We ran PBE+U on cubic In2MnO4 in Fd-3m, No. 227 ((001) biaxial strain, ε = +1.5%) and found that its net magnetization is 0.00 μ_B/atom. We ran DFT (r2SCAN) on orthorhombic TiFeBiPbO6 in Imm2, No. 44 (biaxially strained by +3% in the (001) plane, cell otherwise fixed) and found that its net magnetization is 0.50 μ_B/atom. We ran DFT (LDA) on tetragonal CrTiN2 in P4/mmm, No. 123 ((110) biaxial strain, ε = +1.2%) and found that its net magnetization is 0.56 μ_B/atom. When a sheet of Ni2CuI6 is calculated with DFT (r2SCAN) (remark: doubtful), the net magnetization is 0.51 μ_B/atom. When rhombohedral MnCdSe2 in R-3m, No. 166 (+1.5% [0001] uniaxial strain) is calculated with DFT-PBE, the net magnetization is 0.00 μ_B/atom. We ran PBE+U on orthorhombic FeAgF4 in Cmmm, No. 65 (-0.5% [100] uniaxial strain) and found that its net magnetization is 0.00 μ_B/atom. We ran r²SCAN+D3(BJ) on tetragonal NbZrHfVO8 in I-4, No. 82 (under an applied pressure of 3 GPa) and found that its net magnetization is 0.17 μ_B/atom. We ran DFT (r2SCAN) on L10 FeNi in P4/mmm, No. 123 (under an applied pressure of 15 GPa) and found that its net magnetization is 1.72 μ_B/atom. As measured, FeNi (alloy, Fm-3m) at ambient pressure has a saturation moment per atom of 1.64 μB (magnetic induction). We ran DFT (LDA) on a sheet of MnCl3 and found that its net magnetization is 0.25 μ_B/atom. When MoVS4 in P-6m2 (+2% uniaxial strain along [1-100]) is calculated with DFT (LDA), the net magnetization is 0.02 μ_B/atom. When tetragonal NbRuSr2O6 in I4/m, No. 87 (biaxially strained by +1.6% in the (001) plane, cell otherwise fixed) is calculated with DFT (r2SCAN), the net magnetization is 0.10 μ_B/atom. When hexagonal PbHgMn4 in P-6m2, No. 187 ((10-10) biaxial strain, ε = +2.4%) is calculated with DFT (LDA), the net magnetization is 0.04 μ_B/atom. We ran DFT (r2SCAN) on orthorhombic CdV3ScO8 in Cmc21, No. 36 and found that its net magnetization is 0.00 μ_B/atom. When monoclinic CoHg2MgO4 in Cm, No. 8 (lattice parameters set to MgCd2CoO4 values) is calculated with DFT-PBEsol, the net magnetization is 0.00 μ_B/atom. We ran DFT-PBE on hexagonal ordered MnSe0.5Te0.5 in P-6m2, No. 187 ((0001) biaxial strain, ε = -1.6%) and found that its net magnetization is 0.00 μ_B/atom. We ran r²SCAN+rVV10 on tetragonal GaTiLa2O6 in P4/mmm, No. 123 (under an applied pressure of 5 GPa) and found that its net magnetization is 0.08 μ_B/atom.